- AlSrSiO₄F (C2/c, monoclinic): DFT (LDA) (remark: doubtful: it includes the strain energy of another functional's geometry) enthalpy of formation -3.4 eV atom⁻¹
- A15 SnTa₃, -1.5% uniaxial strain along [111]: DFT (LDA) V/N 18 A^3/atom [expt.: unstrained SnTa3 (Pm-3n): volume = 18.36 Å³/atom (diffraction)]
- B3PAsSb (Imm2): mBJ electron effective mass 0.37 m₀
- wurtzite ZnS (P6₃mc, hexagonal): PBEsol+U (remark: without LO-TO splitting) maximum zone-center phonon frequency (no LO-TO splitting) 336 cm^-1 [expt.: ZnS (F-43m): highest zone-centre phonon = 277 cm⁻¹ (Raman scattering at room temperature)]
- cesium sodium aluminum bromide Cs₂NaAlBr₆ (Fm3̄m, cubic): TM V/N 31 A^3/atom
- 3R-NbSe₂, -0.5% biaxial strain in the (0001) plane: GFN1-xTB (tight binding) (remark: doubtful: it relaxed to a cell whose proportions differ from the given one's by over 8%) V/N 18 A^3/atom [expt.: unstrained NbSe2 (R3m): volume = 21.62 Å³/atom (diffraction)]
- zirconium niobium titanium nitride ZrNbTi₂N₄ (Pmm2, orthorhombic), on the lattice of ZrNbW2N4: TM D(E) averaged from about 0.2 eV below to about 0.2 eV above E_F 0.520 states/eV per atom
- silver copper titanium selenide Ag₂Cu₂TiSe₄ (I4̄2m, tetragonal), on the lattice of Ag2Cu2TiS4: PBE0 calculated E_gap 2.9 eV
- cadmium mercury zinc selenide CdHg₂Zn₂Se₅ (R3m, rhombohedral): Stillinger-Weber (force field) lowest optical-branch frequency at the BZ center (negative for an imaginary mode) 29.97 cm^-1
- Nb₂ZrSe₄Te₂ (P3m1, trigonal): rVV10 V/N 25 A^3/atom
- zinc blende CdS (F4̄3m, cubic): PET-MAD-S 1.6 (machine-learned potential) V/N 25 A^3/atom [expt.: volume = 24.81 Å³/atom (diffraction)]
- Co₂Ca₂CSi (C2/m, monoclinic): DFT-PBEsol D(E) averaged from about 0.4 eV below to about 0.4 eV above E_F 0.411 states/eV per atom